First-principles data

WMoTe4 (tungsten molybdenum telluride), isolated sheet
functional: HSE06
calculated minimum direct band gap: 1.484 eV

monoclinic BaBiO3 [C2/m], +0.5% biaxial strain in the (001) plane
functional: PBE
remark: doubtful: the gap is so narrow that the bands may be crossed or inverted
calculated minimum direct band gap: 0.979 eV

Pb2ZrTiO6 [Pmm2], +4.5% biaxial strain in the (001) plane
functional: PBEsol
remark: doubtful: the cells may differ in a second way, such as a distortion that only some of them made, so their differences needn't come from the stated change
calculated minimum direct band gap: 2.357 eV

Ga2Al3Sb5 (gallium aluminum antimonide) [Imm2, #44], biaxial ε∥ = -2.25%, (100) plane
functional: PBEsol
calculated minimum direct band gap: 0.732 eV

ZrSiO4 (zirconium orthosilicate) [Fmmm, #69]
functional: PBE+U
calculated minimum direct band gap: 4.256 eV

ZrO2 [P42/nmc]
functional: GW (G₀W₀@PBE)
calculated minimum direct band gap: 5.687 eV
experiment: ZrO2 (tetragonal, P42/nmc): smallest direct gap = 5.87 eV (film, nanostructure, 5 nm layers in Al2O3 nanolaminate, Al2O3 absorption subtracted, optical transmission and reflection)

Y2InGaO6 [P-6m2], at 3 GPa
functional: GW (G₀W₀@PBEsol)
calculated minimum direct band gap: 4.047 eV

ScInN2 (scandium indium nitride) [C2/m, #12], biaxial ε∥ = -2%, (001) plane
functional: PBEsol
calculated minimum direct band gap: 2.091 eV

BaCa2As2 (barium calcium arsenide) [Cmc2_1, #36]
functional: HSE06
calculated minimum direct band gap: 1.525 eV

Mg2TlAlBr8 (magnesium thallium aluminum bromide) [Cmmm, #65]
functional: HSE06@PBE
calculated minimum direct band gap: 2.606 eV

SnGe3Se3Te [Pm]
functional: LDA
calculated minimum direct band gap: 0.513 eV

MgZn2O3 (magnesium zinc oxide) [Imm2, #44]
functional: HSE06@PBE
calculated minimum direct band gap: 3.268 eV
experiment: MgZn2O3 (alloy, P63mc): band gap = 3.99 eV (film, optical transmission)